Computed values

Zr2MnN3 (space group Immm, #71) by DFT-r2SCAN => ΔEf -1.45 eV/atom
WBiLi2O6 (space group R3, #146) by DFT-r2SCAN => ΔEf -1.93 eV/atom
NiScB4 (space group I4/mmm, #139) by DFT-r2SCAN => ΔEf -0.53 eV/atom
YOF (space group Pnma) by DFT-r2SCAN => ΔEf -4.19 eV/atom; vs experiment: YOF (R-3m): formation enthalpy -1235 kJ/mol (powder, 298 K, oxide melt drop solution calorimetry)
PtCa2B10 (space group Pbam, #55) by DFT-r2SCAN => ΔEf -0.50 eV/atom
ReSr3O6 (space group P21/c, #14) by DFT-r2SCAN => ΔEf -2.68 eV/atom
Ba2CaNbO6 (space group Fm-3m) by DFT-r2SCAN => ΔEf -2.98 eV/atom
Ba2InNbO6 (space group P4/mmm) by DFT-r2SCAN => ΔEf -2.84 eV/atom